First-principles data

* L10 MgIn(110) slab, d_slab = 11.6 Å: DFT (PBEsol) average DOS within approximately ±0.2 eV of the Fermi level 0.491 states/eV per atom
* ordered Ge0.5Si0.5O2(100) slab in Pmn21, d_slab = 8.3 Å: PBE+D3(BJ) electron affinity (EA) 5.8 eV
* niobium disilicide (NbSi2), (0001) slab, about 13 Å thick, with molybdenum in place of the outermost niobium: DFT (PBE) electron work function 4.4 eV
* wurtzite gallium mononitride in P63mc, neutral vacant N site, 36-atom supercell at +2% (0001) epitaxial strain: DFT (PBEsol) (remark: doubtful) net spin magnetization integrated over the cell 0.481 μ_B, maximum site-projected spin moment 0.017 μ_B
* ordered In0.8Al0.2Sb in Cm, neutral vacant In site (site 1 of 4), supercell size: 30 atoms: r²SCAN+D4 (remark: doubtful: the moment doesn't fit the electron count, so bands are partly filled on this k-mesh) net spin magnetization integrated over the cell 0.731 μ_B, maximum site-projected spin moment 0.055 μ_B
* ordered MoTe1.5S0.5 in Cm, freestanding sheet, 2L: HSE06@PBE calculated direct gap E_g,dir 1.184 eV
* monostrontium ruthenate (SrRuO3) in Pnma: DFT (PBE) mean atomic volume 12 Å³/atom; vs experiment: volume = 12.08 Å³/atom (diffraction)
* HfRuP in P31m, S substituting for P (next to 6 Hf and 3 Ru), 1 in 9: r2SCAN meta-GGA average DOS within approximately ±0.4 eV of the Fermi level 0.445 states/eV per atom